Computed values

At the SCAN level, SnSi₂ (C2/m) (ε = +2% along [001], all other strain components zero) shows a calculated bandgap of 0.00 eV.
According to PBEsol, Li₃Co₂NiO₆ (C2/m) has a shortest Li nearest-neighbour distance of 2.004 Å and a first-shell Li bond distance (max.) of 2.210 Å.
At the LDA level, cassiterite (SnO₂) (ε = +3% along [001], all other strain components zero) (remark: without LO-TO splitting) shows a top zone-centre optical mode of 713 cm^-1. As measured, unstrained SnO2 (rutile, P42/mnm) has a highest zone-centre phonon of 777 cm⁻¹ (single crystal, B2g mode).
According to rev-vdW-DF2, rock-salt HgS (Fm-3m) (started as rocksalt) has a mean atomic volume of 21.2 Å³ per atom. Experiment gives HgS (F-43m) a volume of 25.05 Å³/atom (diffraction).
According to LDA, TaWSe4 (P-6m2) (+1.5% uniaxial strain along [11-20]) has a mean density of states in a window of roughly ±0.2 eV centred on E_F of 0.427 states/eV per atom.
According to PBE, HfZrGe₂O₈ (I-4) (at p = 5 GPa) has an a-axis length of 4.882 Å, a cell length c of 10.54 Å, a ρ_calc of 7.182 g/cc, a mean nearest-neighbour distance of 1.853 Å, a shortest Ge nearest-neighbour distance of 1.795 Å and a first-shell Ge bond distance (max.) of 1.797 Å.
According to HSE06, a free-standing 2D crystal of Sn₃S₂Te₃Se (remark: doubtful) has an electron affinity χ of 5.17 eV.
At the r²SCAN level, InGaAl₂O₆ (P-3m1) shows an effective mass of electrons of 0.30 mₑ.
At the PET-MAD-S 1.6 (machine-learned potential) level, BaPb3 (R-3m) (-1% uniaxial strain along [0001]) shows a mean atomic volume of 34.2 Å³ per atom.
According to non-SCC DFTB (tight binding), moissanite-6H (SiC) (P63mc starting geometry (form 1)) has a mean atomic volume of 10.5 Å³ per atom. Measurements on it find a volume of 10.36 Å³/atom (6-layer polytype, diffraction).
At the PBEsol level, InAg₇O₄ (P2/m) (remark: doubtful: the gap is so narrow that the bands may be inverted) shows an effective mass of electrons of 0.79 mₑ.
According to PBE, NbMo₅IrPt (Pmm2) has a calculated bandgap of 0.00 eV.